Computed values

| Compound | Space group | Case | Method | Compression modulus [GPa] | experiment |
|---|---|---|---|---|---|
| PtAgCu | I4mm | - | PET-OMAD-S (machine-learned potential) | 167 | - |
| ordered In0.25Ga0.25Al0.5Sb | P-4m2 | - | PET-OMAD-S (machine-learned potential) | 47 | - |
| GaAlPBi | Pmm2 | - | r²SCAN | 61 | - |
| NaSrLaBr6 | P3 | - | HSE06 | 31 | - |
| HfPdAgIn | F-43m | - | HSE06 | 135 | - |
| Nb2MoRu4Ir | P4/mmm | - | MACE-MPA-0 (machine-learned potential) | 250 | - |
| Zr3C2S | P63/mmc | - | MACE-MPA-0 (machine-learned potential) | 198 | - |
| MgGeO3 | R32 | - | PET-OMat-S (machine-learned potential) | 169 | MgGeO3 (ilmenite structure, R-3): bulk modulus 187 GPa (isothermal, pressure derivative assumed 4, static compression) |
| Y6InGa2P3 | C2/m | - | PET-OMat-S (machine-learned potential) | 62 | - |
| NaCuAsO4 | I-4 | - | MACE-MPA-0 (machine-learned potential) | 41 | - |
| In4Al2N3Sb3 | P3m1 | - | MACE-MPA-0 (machine-learned potential) | 54 | - |
| Sr3STe2 | P-3m1 | - | PBEsol | 40 | - |
| CaCdF4 | Pmmn | 2 + 2 superlattice | PBEsol | 97 | - |
| ordered Sc0.5In0.25Al0.25N | Pm | - | PBEsol | 142 | - |
| Ir2PdZn4 | I4/mmm | - | PET-OMAD-S (machine-learned potential) | 164 | - |
| ordered K0.5Rb1.5Se0.5Te0.5 | R3m | - | MACE-MPA-0 (machine-learned potential) | 15 | - |
| Pt5Cu | Cmmm | - | PBEsol | 270 | - |
| loellingite FeAs2 | - | at 2 GPa | r²SCAN | 161 | - |
| ordered BeZnTe0.5Se1.5 | C2 | - | PET-MAD-S 1.6 (machine-learned potential) | 63 | - |
| WPt | Pmma | - | PBEsol | 328 | - |
| BaSrCoPdN | Imma | - | PBEsol | 73 | - |
| FeAu5 | Cmmm | - | PBEsol | 171 | - |
| Al2CTe | I-42d | - | PET-OMat-S (machine-learned potential) | 88 | - |
| SnSi5C6 | C222 | - | PET-OMAD-S (machine-learned potential) | 199 | - |
| YZrZn2 | Fm-3m | - | HSE06 | 83 | - |
| TiV2Si2C5 | P3m1 | - | PET-MAD-S 1.6 (machine-learned potential) | 199 | - |
| LaTlS2 | R-3m | - | PBEsol | 46 | - |
| SnSi2Ge3N8 | Pm | - | PET-OMAD-S+D3(BJ) (machine-learned potential) | 154 | - |
| NbZnIn2 | P4/mmm | - | HSE06 | 108 | - |
| InNbO4 | Cmcm | - | PET-OMAD-S (machine-learned potential) | 69 | InNbO4 (P2/c): bulk modulus 179 GPa (powder, synchrotron X-ray diffraction under pressure) |
| δ-WN | P-6m2 | - | PET-OMAD-S (machine-learned potential) | 360 | bulk modulus 383 GPa |
| ordered In0.8Ga0.2P0.4Sb0.6 | R3m | - | PET-OMat-S (machine-learned potential) | 43 | - |